DFT results

In experiments on bulk Bi2Se2Te (alloy, R-3m), the band gap is 0.25 eV (ARPES at 10-80 K).
Task: estimate the HSE06@PBE result for a free-standing 2D crystal of skippenite (Bi2Se2Te) (R-3m) (1L).
Answer: calculated direct band gap 1.908 eV

Experiment gives bulk ZrO2 (monoclinic, P21/c) a smallest direct gap of 5.3 eV (electron energy loss spectroscopy).
Q: What does HSE06@PBE give for a (010) slab of baddeleyite (ZrO2) (d_slab = 7.9 Å)?
A: The calculated direct band gap is 3.583 eV.

Task: estimate the HSE06 result for Hf3TiS8 (P2/m).
Answer: calculated direct band gap 1.565 eV

Task: estimate the PBE+D3(BJ) result for a sheet of SnZnSe2 (R3m) (2 layers).
Answer: calculated direct band gap 0.801 eV